compound	space group	case	theory	remark	ω_max(Γ) [cm-1]	measured
Mg4Cl5F3	P-43m	-	PET-MAD-S 1.6 (machine-learned potential)	without LO-TO splitting	362	-
Al2PAs	F-43m	-	GFN1-xTB (tight binding)	without LO-TO splitting	388	-
BiInSe2Te	R3m, rhombohedral	-	PBEsol+D3	without LO-TO splitting	177	-
Ba2ZrSnO6	P4/mmm, tetragonal	-	rigid-ion Morse (force field)	without LO-TO splitting	846	-
CoI2	-	isolated sheet	GGA-PBEsol	without LO-TO splitting	208	-
CuGa2Al3O8	P1, triclinic	-	MACE-MPA-0 (machine-learned potential)	doubtful; without LO-TO splitting	751	-
fluorite-type Al2Cu	Fm-3m	-	DFT-LDA	without LO-TO splitting	294	-
RuTaO4	Cmmm, orthorhombic	-	MACE-MPA-0 (machine-learned potential)	without LO-TO splitting	641	-
GaAl3Sb4	Cm, monoclinic	-	GGA-PBEsol	without LO-TO splitting	317	-
InB4N3As2	Cm, monoclinic	-	PET-OMAD-S+D3(BJ) (machine-learned potential)	without LO-TO splitting	1323	-
NaCdSb	Pnma, orthorhombic	+1.6% biaxial (001) strain at constant perpendicular cell length	GGA-PBEsol	without LO-TO splitting	148	-
2H-WSe2	-	-	DFT-LDA	without LO-TO splitting	310	highest zone-centre phonon 310 cm⁻¹ (resonant Raman scattering)
Sn3Si5	Cmm2, orthorhombic	-	GFN1-xTB (tight binding)	without LO-TO splitting	462	-
In3Ga	Cmmm, orthorhombic	-	PET-OMAD-S (machine-learned potential)	doubtful: it relaxed to a cell whose proportions differ from the given one's by over 8%; without LO-TO splitting	124	-
Cu2O	Pn-3m, cubic	-	DFT-LDA	without LO-TO splitting	693	highest zone-centre phonon 605 cm⁻¹ (cuprite, single crystal, infrared reflectance with Kramers-Kronig transformation)
B1 ZnO	-	uniaxial [110] strain of -1%	rigid-ion Morse (force field)	without LO-TO splitting	349	ZnO (P63mc): highest zone-centre phonon 552 cm⁻¹ (the silent B1 mode, at 10 K, by inelastic neutron scattering, on a single crystal)